Relaxed structures from a DFT study of interstitial Au in CaF2 (Fm-3m)

They can include metastable forms and reference structures, such as a clean host or a free molecule. Learned potentials proposed many of the starting structures, and made any amorphous part.

A periodic cell (AuCa20F40, charge +3), relaxed in DD-RSH-CAM with forces of up to 0.44 eV/Å left:
61
Lattice="-2.7192 5.4383 8.1575 8.1575 5.4383 2.7192 -8.1575 5.4383 -2.7192" pbc="T T T"
Ca -8.051 5.471 -2.647
F -6.732 6.839 -1.274
Ca -5.276 5.475 -0.143
Ca -2.672 2.778 -0.045
Ca -2.673 8.166 -0.038
Ca -0.005 5.471 0.232
F -1.276 9.514 1.311
F -3.988 9.575 1.301
F -4.155 4.099 1.361
F -1.415 4.116 1.368
F 1.349 4.107 1.408
F -6.826 6.751 1.375
F -4.158 6.846 1.372
F -1.416 6.822 1.366
F 1.35 6.836 1.411
F 1.422 9.544 1.47
Ca -2.587 10.909 2.459
Ca -0.047 2.798 2.719
Ca -2.77 5.469 2.708
Ca 2.74 5.465 2.68
Ca -0.047 8.139 2.72
Ca -5.244 8.402 2.732
F 4.174 6.806 4.002
F 6.883 6.864 4.033
F -1.386 9.515 4.04
F 1.424 4.058 4.092
F -1.354 4.17 4.073
F -4.159 6.822 4.106
F -1.354 6.78 4.071
F 1.43 6.842 4.09
F -6.717 9.527 4.079
F -9.444 9.589 4.122
F -3.91 9.627 4.121
F -3.919 12.17 4.104
F -1.397 12.321 4.051
F 1.337 9.534 4.184
Ca 0.076 5.469 5.43
Ca 2.916 7.973 5.434
Ca -5.508 10.916 5.421
Ca -2.343 10.908 5.44
Ca -2.662 7.943 5.465
Au 1.201 10.91 5.464
Ca -2.66 13.872 5.462
F -3.955 9.621 6.707
F -3.952 12.206 6.697
F 1.328 12.282 6.733
F -4.017 6.817 6.848
F -1.286 6.782 6.834
F 1.438 6.891 6.8
F -6.73 9.545 6.77
F -1.421 9.496 6.843
F 3.997 9.541 6.816
F 1.325 9.624 6.824
F -6.727 12.273 6.775
F -1.419 12.308 6.854
Ca -0.051 8.173 8.208
Ca -0.053 13.647 8.211
Ca 2.83 10.904 8.364
F 1.387 12.279 9.447
F 1.392 9.533 9.476
F 4.143 9.563 9.565

A periodic cell (AuCa20F40, charge +2, net moment 1 μB), relaxed in DD-RSH-CAM with forces of up to 0.12 eV/Å left:
61
Lattice="-2.7192 5.4383 8.1575 8.1575 5.4383 2.7192 -8.1575 5.4383 -2.7192" pbc="T T T"
Ca -8.07 5.47 -2.681
F -6.747 6.827 -1.334
Ca -5.337 5.47 -0.086
Ca -2.688 2.769 -0.023
Ca -2.688 8.172 -0.023
Ca 0.015 5.47 0.245
F -6.747 6.9 1.315
F -1.289 9.524 1.314
F -4.014 9.552 1.341
F -4.083 4.103 1.362
F -1.377 4.106 1.364
F 1.376 4.105 1.408
F 4.102 4.104 1.372
F -4.084 6.838 1.362
F -1.378 6.834 1.363
F 1.376 6.835 1.409
F 4.102 6.835 1.372
F 1.41 9.551 1.386
Ca -2.626 10.909 2.464
Ca 0 2.773 2.728
Ca -2.737 5.47 2.704
Ca 2.744 5.469 2.722
Ca 0 8.167 2.727
Ca -5.32 8.32 2.726
F 6.87 6.854 4.034
F -1.409 9.511 4.039
F 1.412 9.474 4.036
F -1.412 12.311 4.042
F 1.416 4.11 4.095
F -1.33 4.155 4.065
F -4.101 6.817 4.083
F -1.329 6.788 4.064
F 1.416 6.828 4.095
F 4.143 6.826 4.058
F -6.737 9.541 4.076
F -9.453 9.584 4.094
F -3.938 9.621 4.132
F -3.94 12.189 4.129
Ca 0.081 5.47 5.425
Ca -2.673 7.936 5.445
Ca 2.838 8.057 5.445
Ca -5.537 10.909 5.422
Ca -2.366 10.908 5.443
Ca -2.673 13.881 5.445
Au 1.065 10.908 5.454
F -3.963 9.62 6.715
F -3.962 12.201 6.712
F -4.041 6.818 6.824
F -1.296 6.792 6.812
F 1.42 6.839 6.795
F -6.741 9.548 6.792
F -1.429 9.503 6.849
F 4.056 9.558 6.801
F -6.741 12.268 6.792
F 1.401 9.48 6.882
F -1.427 12.31 6.851
F 1.402 12.339 6.88
Ca -0.014 8.177 8.193
Ca -0.014 13.639 8.193
Ca 2.768 10.909 8.299
F 4.117 9.562 9.543

A periodic cell (AuCa20F40, charge +1), relaxed in DD-RSH-CAM:
61
Lattice="-2.7192 5.4383 8.1575 8.1575 5.4383 2.7192 -8.1575 5.4383 -2.7192" pbc="T T T"
F -6.81 6.788 -1.388
F -4.096 6.79 -1.356
F -4.099 4.073 -1.336
Ca -2.736 2.715 -0.003
Ca -5.44 5.438 0.003
Ca -0.031 5.436 -0.008
Ca -2.736 8.152 -0.003
F -1.372 4.074 1.329
F 1.348 4.081 1.331
F -6.785 6.769 1.333
F -1.375 9.516 1.35
F -4.088 4.078 1.358
F 4.062 4.078 1.364
F -4.068 6.795 1.361
F -1.375 6.79 1.35
F 1.339 6.787 1.382
F 4.058 6.795 1.384
F -4.067 9.512 1.361
F 1.339 9.52 1.383
Ca -0.008 2.715 2.528
Ca -2.73 5.431 2.701
Ca 2.718 5.431 2.722
Ca 8.127 5.432 2.711
Au -8.175 8.153 2.716
Ca -5.266 8.154 2.725
Ca -0.039 8.153 2.694
Ca -2.73 10.876 2.702
F -1.398 4.1 4.045
F 6.786 6.795 4.048
F -1.401 12.208 4.046
F 1.375 4.098 4.053
F -4.069 6.787 4.08
F -1.379 6.819 4.074
F 1.345 6.817 4.072
F 4.069 6.791 4.077
F -9.564 9.537 4.1
F -6.79 9.537 4.106
F -4.069 9.52 4.08
F -1.379 9.488 4.074
F 1.345 9.488 4.073
F -4.121 12.226 4.071
Ca -0.017 5.625 5.436
Ca 2.724 8.153 5.412
Ca -0.016 10.682 5.436
Ca -2.923 13.592 5.426
Ca -2.758 8.153 5.458
Ca -5.46 10.87 5.45
F -4.102 6.79 6.794
F -1.378 6.819 6.798
F 1.346 6.818 6.797
F -4.102 9.516 6.794
F -1.377 9.488 6.798
F 1.347 9.488 6.797
F 4.037 9.519 6.79
F -4.121 12.233 6.791
F -1.407 12.207 6.819
F 1.366 12.209 6.825
Ca 0.007 8.153 8.177
Ca 2.697 10.876 8.169
Ca -0.026 13.592 8.342
F 4.035 9.512 9.511

A periodic cell (AuCa20F40, net moment 1 μB), relaxed in DD-RSH-CAM:
61
Lattice="-2.7192 5.4383 8.1575 8.1575 5.4383 2.7192 -8.1575 5.4383 -2.7192" pbc="T T T"
F -6.819 6.794 -1.409
F -4.101 6.794 -1.36
F -4.087 4.065 -1.322
Ca -2.736 2.715 -0.003
Ca -5.429 5.416 -0.018
Ca -0.042 5.416 0.012
Ca -2.735 8.154 -0.003
F -6.707 6.692 1.248
F -1.384 4.065 1.316
F 1.338 4.075 1.31
F -4.055 6.803 1.349
F -4.054 9.504 1.349
F -4.093 4.075 1.362
F 4.057 4.074 1.359
F -1.37 6.794 1.354
F 1.348 6.794 1.403
F 4.07 6.803 1.397
F -1.37 9.513 1.354
F 1.348 9.513 1.403
Ca -0.013 2.715 2.588
Ca -2.75 5.452 2.691
Ca 2.729 5.452 2.701
Ca 8.116 5.452 2.731
Au -8.174 8.153 2.716
Ca -5.326 8.154 2.72
Ca -0.022 8.153 2.712
Ca -2.75 10.855 2.691
F -1.485 4.177 3.968
F 1.452 4.175 3.967
F 6.774 6.803 4.036
F -1.486 12.131 3.969
F -4.049 6.794 4.071
F -1.366 6.83 4.072
F 1.347 6.83 4.086
F 4.065 6.794 4.082
F -4.049 9.513 4.071
F -1.366 9.477 4.072
F 1.347 9.476 4.086
F -4.141 12.232 4.081
F -9.64 9.614 4.185
F -6.705 9.614 4.183
Ca -0.016 5.568 5.435
Ca -2.739 8.153 5.441
Ca 2.707 8.153 5.43
Ca -0.016 10.739 5.435
Ca -2.864 13.592 5.432
Ca -5.44 10.891 5.461
F -4.098 6.794 6.79
F -1.38 6.83 6.785
F 1.333 6.83 6.799
F -4.098 9.512 6.789
F -1.38 9.476 6.785
F 1.333 9.477 6.799
F 4.017 9.513 6.8
F -4.135 12.241 6.802
F -1.483 12.13 6.904
F 1.452 12.131 6.903
Ca -0.01 8.153 8.159
Ca 2.718 10.855 8.18
Ca -0.021 13.592 8.283
F 4.022 9.504 9.522

A periodic cell (AuCa20F40, charge -1), relaxed in DD-RSH-CAM with forces of up to 0.12 eV/Å left:
61
Lattice="-2.7192 5.4383 8.1575 8.1575 5.4383 2.7192 -8.1575 5.4383 -2.7192" pbc="T T T"
F -4.039 4.081 -1.314
F -6.803 6.739 -1.35
Ca -2.603 2.679 -0.116
Ca -5.443 5.426 0.019
Ca -0.078 5.435 -0.004
Ca -2.733 8.227 -0.013
F 1.346 6.731 1.244
F 3.928 3.9 1.326
F 1.205 3.983 1.302
F -1.456 4.061 1.33
F -4.103 6.834 1.322
F -6.864 6.723 1.351
F -1.37 6.752 1.423
F -1.191 9.328 1.382
F -4.115 9.365 1.414
F 1.405 9.481 1.412
F -4.217 4.29 1.543
Ca 2.598 5.222 2.55
Ca -2.515 10.652 2.557
Ca -0.06 2.679 2.742
F 5.515 5.393 2.668
Ca 8.036 5.403 2.697
Ca -2.759 5.512 2.741
Ca 0.07 8.059 2.729
Ca -5.472 8.169 2.731
F 1.075 6.452 3.817
F 1.325 3.927 4.055
F -1.384 4.055 4.073
F -1.453 6.811 4.121
F 6.939 6.811 4.121
F -4.136 6.944 4.065
F -9.503 9.522 4.093
F -1.306 9.474 4.059
F -6.798 9.622 4.09
F -4.017 9.681 4.067
F -1.467 12.173 4.064
F 1.278 9.461 4.216
Au 3.742 6.895 4.316
F -4.37 12.602 4.426
Ca -0.046 5.434 5.424
Ca -2.723 8.216 5.378
Ca -5.456 10.942 5.44
Ca -2.707 13.6 5.449
Ca -0.073 10.928 5.467
Ca 2.581 8.621 5.862
F -3.971 6.916 6.702
F 1.206 6.96 6.696
F -4.089 9.549 6.745
F -6.846 12.191 6.749
F 1.282 12.36 6.74
F -1.419 6.758 6.801
F -1.423 9.516 6.771
F -1.415 12.249 6.769
F -4.124 12.194 6.928
F 1.178 9.779 7.024
F 4.076 9.8 6.965
Ca -0.136 8.085 8.151
Ca -0.019 13.63 8.153
Ca 2.709 10.915 8.468
F 1.262 12.307 9.409
F 4.176 9.38 9.471

A periodic cell (AuCa20F40, net moment 1 μB), relaxed in HSE06 with forces of up to 0.13 eV/Å left:
61
Lattice="-2.7192 5.4383 8.1575 8.1575 5.4383 2.7192 -8.1575 5.4383 -2.7192" pbc="T T T"
F -6.791 6.8 -1.377
F -4.072 4.08 -1.333
F -4.075 6.798 -1.332
Ca -2.688 2.742 -0.033
Ca -5.442 5.438 -0.02
Ca -2.689 8.139 -0.035
F -3.972 9.417 1.244
F -1.352 4.081 1.348
F 1.347 4.093 1.315
F -6.786 6.766 1.343
F -1.354 6.801 1.345
F 1.35 6.786 1.315
F -1.324 9.532 1.333
F 1.365 9.518 1.342
F -4.067 4.113 1.356
F -4.071 6.766 1.355
Ca 2.729 5.44 2.591
Ca -0.018 2.7 2.681
Ca -2.706 5.441 2.7
Ca -5.435 8.041 2.706
Ca -0.019 8.179 2.677
Ca -2.606 10.879 2.711
F 1.262 3.979 3.963
F 1.261 6.897 3.958
F 4.185 6.898 3.959
F -1.396 4.079 4.068
F -4.08 6.77 4.069
F -1.397 6.801 4.069
F 6.834 6.787 4.053
F -9.546 9.532 4.08
F -1.315 9.521 4.062
F 1.368 9.55 4.061
F -1.316 12.239 4.063
F -6.9 9.422 4.17
F -3.972 9.422 4.175
F -3.973 12.341 4.169
Ca -0.112 5.441 5.42
Au 2.724 5.44 5.427
Ca 2.722 8.28 5.427
Ca -0.003 10.879 5.43
Ca -2.693 8.138 5.453
Ca -5.442 10.88 5.537
Ca -2.695 13.623 5.451
F -4.078 6.804 6.785
F -1.389 6.789 6.801
F -4.062 9.534 6.816
F -1.358 9.519 6.777
F 1.358 9.554 6.774
F 4.074 9.553 6.787
F -4.058 12.224 6.816
F -1.358 12.239 6.775
F 1.356 12.207 6.773
F 1.258 6.902 6.885
Ca -2.717 5.44 8.141
Ca -2.712 10.879 8.142
Ca 2.731 10.88 8.146
Ca -0.023 8.182 8.163
Ca -0.025 13.576 8.164
F 1.362 9.521 9.461
F 4.078 9.519 9.505
F 1.36 12.24 9.461

A periodic cell (AuCa20F40, charge +1), relaxed in DD-RSH-CAM:
61
Lattice="-2.7192 5.4383 8.1575 8.1575 5.4383 2.7192 -8.1575 5.4383 -2.7192" pbc="T T T"
F -6.814 6.796 -1.379
Ca -5.445 5.435 -0.185
Ca -2.721 2.717 0.009
Ca -0.012 5.437 0.003
Ca -2.724 8.158 0.007
F -4.062 4.052 1.342
F -6.837 6.822 1.334
F -4.063 6.82 1.34
F 1.345 9.516 1.337
F -1.348 4.077 1.363
F 1.35 4.074 1.356
F 4.062 4.068 1.388
F -1.35 6.796 1.364
F 1.344 6.801 1.356
F 4.059 6.801 1.386
F -4.089 9.537 1.358
F -1.366 9.512 1.363
Ca -0.016 2.717 2.713
Ca -2.545 5.436 2.732
Ca 2.682 5.441 2.708
Ca 8.146 5.437 2.723
Ca -0.01 8.153 2.712
Ca -5.454 8.349 2.723
Ca -2.718 10.877 2.705
F -1.349 4.071 4.088
F 1.34 4.1 4.078
F -4.069 6.822 4.112
F -1.349 6.803 4.088
F 1.34 6.771 4.079
F 4.066 6.771 4.076
F 6.787 6.8 4.086
F -9.54 9.508 4.083
F -6.817 9.538 4.087
F -4.089 9.537 4.086
F -1.401 9.508 4.076
F 1.321 9.489 4.053
F -4.09 12.21 4.086
F -1.4 12.239 4.078
Ca 2.705 7.962 5.441
Ca -0.204 10.874 5.433
Au 2.704 10.875 5.443
Ca -0.029 5.436 5.459
Ca -2.738 8.159 5.453
Ca -5.433 10.873 5.455
Ca -2.735 13.593 5.452
F -4.094 6.795 6.827
F -1.38 6.798 6.802
F 1.342 6.772 6.806
F -6.808 9.508 6.779
F -4.096 9.51 6.807
F -1.402 9.516 6.8
F 1.312 9.49 6.823
F 4.086 9.488 6.831
F -6.809 12.24 6.776
F -4.092 12.237 6.807
F -1.399 12.232 6.803
F 1.314 12.259 6.824
Ca -0.027 8.152 8.156
Ca -0.028 13.594 8.157
Ca 2.696 10.874 8.348
F 4.063 9.515 9.546

A periodic cell (AuCa20F40, charge +2, atomic moments summing to 1 μB), relaxed in r2SCAN:
61
Lattice="-2.7192 5.4383 8.1575 8.1575 5.4383 2.7192 -8.1575 5.4383 -2.7192" pbc="T T T"
F -6.814 6.824 -1.368
Ca -2.724 2.739 -0.03
Ca -5.394 5.423 -0.031
Ca -2.723 8.18 -0.028
F -6.719 6.833 1.24
F -4.026 4.124 1.337
F -1.378 4.119 1.323
F -4.076 6.833 1.331
F -1.374 6.816 1.319
F 1.365 6.824 1.307
F -4.077 9.555 1.317
F -1.358 9.564 1.272
F 1.37 9.585 1.3
F 1.337 4.147 1.357
F 4.07 4.121 1.385
Ca -0.004 8.195 2.453
Ca -0.032 2.803 2.601
Ca -2.726 10.863 2.639
Ca -2.706 5.501 2.699
Ca 2.705 5.497 2.706
Ca -5.354 8.241 2.66
F -1.37 4.077 4.045
F 1.359 4.075 4.042
F -4.105 6.822 4.038
F 4.085 6.815 4.039
F 6.796 6.835 4.041
F -1.403 9.471 3.992
F 1.412 9.468 4.01
F -4.112 9.584 4.032
F -1.453 12.274 3.964
F -1.304 6.904 4.111
F 1.294 6.896 4.106
F -9.525 9.516 4.056
F -6.794 9.514 4.052
F -4.063 12.263 4.059
Ca -0.002 5.316 5.408
Ca -2.962 8.194 5.405
Ca 2.949 8.195 5.411
Ca -0.004 8.505 5.407
Ca -5.459 10.939 5.399
Au -0.005 11.873 5.408
Ca -2.812 13.679 5.437
F -1.303 6.903 6.706
F 1.294 6.899 6.71
F -4.092 6.813 6.777
F -1.421 9.47 6.806
F 1.393 9.469 6.826
F -6.789 9.556 6.775
F -4.141 9.56 6.763
F 4.104 9.585 6.786
F -6.793 12.252 6.782
F -4.092 12.274 6.768
F -1.449 12.274 6.856
F 1.443 12.273 6.851
Ca -2.713 5.502 8.11
Ca -2.775 10.863 8.127
Ca 2.714 10.864 8.178
Ca 0.025 13.68 8.216
Ca -0.007 8.193 8.365
F 4.069 9.557 9.499
F 1.353 12.271 9.495
